* Y2Si2O7 (space group C2/m): r2SCAN+rVV10 volume per atom 12.8 Å³/atom [experimental value: Y2Si2O7 (P21/m): volume = 12.79 Å³/atom (diffraction)]
* Hf$_3$ZnC$_2$ (space group P6$_3$/mmc): r²SCAN volume per atom 15.1 Å³/atom
* AgVF6 (space group R-3): r²SCAN volume per atom 12.3 Å³/atom
* ordered Hg$_{0.25}$Zn$_{0.75}$S (space group Pmn2$_1$): r2SCAN+rVV10 volume per atom 20.7 Å³/atom
* Y$_3$B$_{10}$Se$_2$ (space group I4/mmm), ISPIN = 1: r²SCAN volume per atom 13.1 Å³/atom
* Mo$_3$Al$_2$B$_{12}$ (space group Cmmm): r²SCAN volume per atom 9.0 Å³/atom
* LiPt$_2$Be (space group Fm-3m): PBEsol volume per atom 11.5 Å³/atom
* AuCrS2 (space group R-3m): r2SCAN+rVV10 volume per atom 18.9 Å³/atom [experimental value: AuCrS2 (R3m): volume = 18.78 Å³/atom (diffraction)]
* Al$_3$BC (space group P6$_3$/mmc): r2SCANh volume per atom 12.0 Å³/atom
* Ir₃BiPb₂O₁₁ (space group Pn3̄, cubic): r²SCAN volume per atom 12.7 Å³/atom
* garnet-type La$_3$Sc$_2$Ga$_3$O$_{12}$: r²SCAN volume per atom 13.3 Å³/atom
* CsZr$_8$Si$_8$Sb$_4$Te$_4$ (space group Cmmm): r2SCAN+rVV10 volume per atom 23.7 Å³/atom
* Mg$_7$Nb$_{18}$O$_{36}$ (space group P-3m1): r²SCAN volume per atom 11.6 Å³/atom
* Sr$_2$PdO$_3$ (space group Immm): r2SCAN+rVV10 volume per atom 14.9 Å³/atom [experimental value: volume = 15.05 Å³/atom (diffraction)]
* LiYb$_2$YSeS$_3$ (space group Pnma): r²SCAN volume per atom 22.0 Å³/atom
* InGa$_6$Al$_5$O$_{18}$ (space group P3): r²SCAN volume per atom 9.4 Å³/atom